{"compound": "O3Sc4Se3", "space_group": "P2/m", "method": "PBE", "hole effective mass (harmonic mean over directions) [mₑ]": 1.009}
{"compound": "orthorhombic tridymite (silica)", "space_group": "C222_1", "system": "uniaxial strain ε = -1.5% along [010]", "method": "non-SCC DFTB (tight binding)", "average volume per atom [Å^3/atom]": 13.9, "observed": "unstrained SiO2 (C2221): volume = 15.08 Å³/atom (diffraction)"}
{"compound": "bcc Fe", "space_group": "Im-3m", "method": "rVV10", "mean density of states in a window of roughly ±0.2 eV centred on EF [states/eV per atom]": 0.999, "average electron speed at the Fermi level [10⁵ m/s]": 3.949, "electron spin polarization in an energy window around EF [%]": 45.83, "largest atomic spin magnetic moment [μ_B]": 2.122, "observed": "ordered moment = 2.175 μB (α, for Fe, 300 K, spin moment)"}
{"compound": "cubic BTO", "space_group": "Pm-3m", "method": "PBE", "remark": "without LO-TO splitting", "ω_max(Γ) [cm^-1]": 453, "observed": "BaTiO3 (P4mm): highest zone-centre phonon = 519 cm⁻¹ (polycrystal, Raman)"}
{"compound": "Cd2MgO4Zn", "space_group": "Pm", "system": "uniaxial strain ε = +3% along [001]", "method": "HSE06@PBE", "calculated band-gap energy [eV]": 2.02}
{"compound": "AsBiClCu", "space_group": "R3m", "method": "PBE+D3(BJ)", "remark": "doubtful", "electron band mass [mₑ]": 0.52}
{"compound": "GeTe4Zr", "space_group": "Cmc2_1", "method": "r²SCAN", "hole effective mass (harmonic mean over directions) [mₑ]": 0.390}
{"compound": "tetragonal lanthanum oxychloride", "space_group": "P4/nmm", "system": "-3% biaxial strain parallel to (001)", "method": "CHGNet 0.3.0+D3(BJ) (machine-learned potential)", "energy relative to the unstrained structure [meV atom⁻¹]": 10.15, "mean in-plane stress σ∥ (positive = tensile) [GPa]": -2.915}
{"compound": "InN4Sc2Y", "space_group": "I-4m2", "method": "PBE", "hole effective mass (harmonic mean over directions) [mₑ]": 0.409}
{"compound": "BaO9Sn3Sr2", "space_group": "Cmmm", "method": "PBE", "average volume per atom [Å^3/atom]": 14.1}
{"compound": "AgCuAu2Sn2", "space_group": "Immm", "method": "PET-OMAD-S (machine-learned potential)", "average volume per atom [Å^3/atom]": 18.7}
{"compound": "ReTe2 (rhenium ditelluride)", "space_group": "P6_3/mmc", "method": "LDA", "average volume per atom [Å^3/atom]": 24.3}
{"compound": "GaN (gallium nitride)", "method": "PBEsol", "K0 [GPa]": 189, "observed": "bulk modulus = 195 GPa (wurtzite)"}
{"compound": "Sb2STe2", "system": "sheet, +2.25% biaxial strain in its plane", "method": "HSE06@PBE", "remark": "doubtful", "ionisation energy [eV]": 6.00}
{"compound": "FeB-type titanium monosilicide", "space_group": "Pnma", "method": "PBE", "remark": "without LO-TO splitting", "ω_max(Γ) [cm^-1]": 449}
{"compound": "Cr2Cl3I3", "space_group": "Amm2", "method": "HSE03", "largest atomic spin magnetic moment [μ_B]": 3.153}
{"compound": "cubic perovskite LaO3Sc", "method": "revPBE", "Poisson's ratio (Voigt–Reuss–Hill average)": 0.246, "polycrystalline longitudinal sound velocity [km s⁻¹]": 6.999, "transverse elastic wave velocity in the polycrystal [km s⁻¹]": 4.062, "Debye temperature ΘD from the average sound velocity [K]": 559.9}
{"compound": "GeN4Si2", "space_group": "R3m", "system": "8 GPa", "method": "LDA", "electron band mass [mₑ]": 0.37}
{"compound": "CCrSiTi", "space_group": "R3m", "system": "uniaxial strain ε = -3% along [0001]", "method": "r²SCAN", "lattice parameter a [Å]": 2.995, "c-axis length [Å]": 18.17, "density [g/cm3]": 4.939, "mean distance to the closest neighbouring atom [Å]": 2.141, "minimum first-shell coordination distance d_min of Si [Å]": 2.514, "longest center-to-vertex distance in the Si coordination polyhedron [Å]": 2.995}
{"compound": "Ag2Al9Cu", "space_group": "P4/mmm", "system": "+2.4% biaxial strain parallel to (001)", "method": "PET-OMat-S (machine-learned potential)", "energy relative to the unstrained structure [meV atom⁻¹]": 5.148, "mean in-plane stress σ∥ (positive = tensile) [GPa]": 2.146}
{"compound": "NbSi4Ti", "space_group": "F222", "system": "2.5 GPa", "method": "PBE", "lattice parameter a [Å]": 4.799, "lattice constant b [Å]": 8.290, "c-axis length [Å]": 8.588, "density [g/cm3]": 4.920, "mean distance to the closest neighbouring atom [Å]": 2.539}
{"compound": "AsCu6Pt", "space_group": "Fm-3m", "method": "r²SCAN", "remark": "without LO-TO splitting", "ω_max(Γ) [cm^-1]": 238}
{"compound": "NiPtRu2", "space_group": "P4/mmm", "method": "PBEsol", "mean density of states in a window of roughly ±0.2 eV centred on EF [states/eV per atom]": 1.661, "average electron speed at the Fermi level [10⁵ m/s]": 3.034}
{"compound": "TlTe", "space_group": "I4/mcm", "system": "-1% biaxial strain in the (100) plane", "method": "PBE", "remark": "doubtful", "mean density of states in a window of roughly ±0.4 eV centred on EF [states/eV per atom]": 0.234, "energy relative to the unstrained structure [meV atom⁻¹]": 0.944}
{"compound": "AuSn", "space_group": "P6_3/mmc", "method": "PBEsol", "remark": "doubtful", "average electron speed at the Fermi level [10⁵ m/s]": 7.874}
{"compound": "CCr2NSc6", "space_group": "Fm-3m", "method": "PET-OMat-S (machine-learned potential)", "enthalpy of formation [eV per atom]": -0.33}
{"compound": "Al3GaN4", "space_group": "P-4m2", "method": "HSE06@PBE", "calculated minimum vertical band gap [eV]": 4.625, "observed": "Al0.75Ga0.25N (alloy, wurtzite, P63mc): band gap = 5.25 eV (film, 300 K, deep-UV photoluminescence)"}
{"compound": "Al4TeSe2S", "space_group": "P3m1", "system": "+0.75% shear strain between [1-100] and [0001]", "method": "PBE+D3(BJ)", "mean distance to the closest neighbouring atom [Å]": 2.472, "minimum first-shell coordination distance d_min of Se [Å]": 2.463, "longest center-to-vertex distance in the Se coordination polyhedron [Å]": 2.465}
{"compound": "O6Sr2VZr", "space_group": "P4/mmm", "method": "PBEsol", "mean density of states in a window of roughly ±0.2 eV centred on EF [states/eV per atom]": 0.287, "electron spin polarization in an energy window around EF [%]": 82.19, "largest atomic spin magnetic moment [μ_B]": 0.817}
{"compound": "AlAs2Ga2P", "space_group": "I-4m2", "system": "-3.6% biaxial strain parallel to (100)", "method": "PBEsol", "hole effective mass (harmonic mean over directions) [mₑ]": 0.196, "energy relative to the unstrained structure [meV atom⁻¹]": 29.82, "mean in-plane stress σ∥ (positive = tensile) [GPa]": -6.112}
{"compound": "21R-silicon carbide", "system": "uniaxial ε_[1-100] = -3%, ε⊥ = 0", "method": "EDIP (force field)", "energy relative to the unstrained structure [meV atom⁻¹]": 13.17, "axial stress under uniaxial loading (tensile positive) [GPa]": -13.75}
{"compound": "Na2Se3Sn", "space_group": "P-1", "method": "PBEsol", "density [g/cm3]": 4.215, "mean distance to the closest neighbouring atom [Å]": 2.654, "lattice parameter a [Å]": 6.013, "lattice constant b [Å]": 6.934, "c-axis length [Å]": 8.316, "average distance from the Na site to its first coordination shell [Å]": 3.338, "observed": "Na2Se3Sn (monoclinic): density = 3.92 g/cm³ (experimental density)"}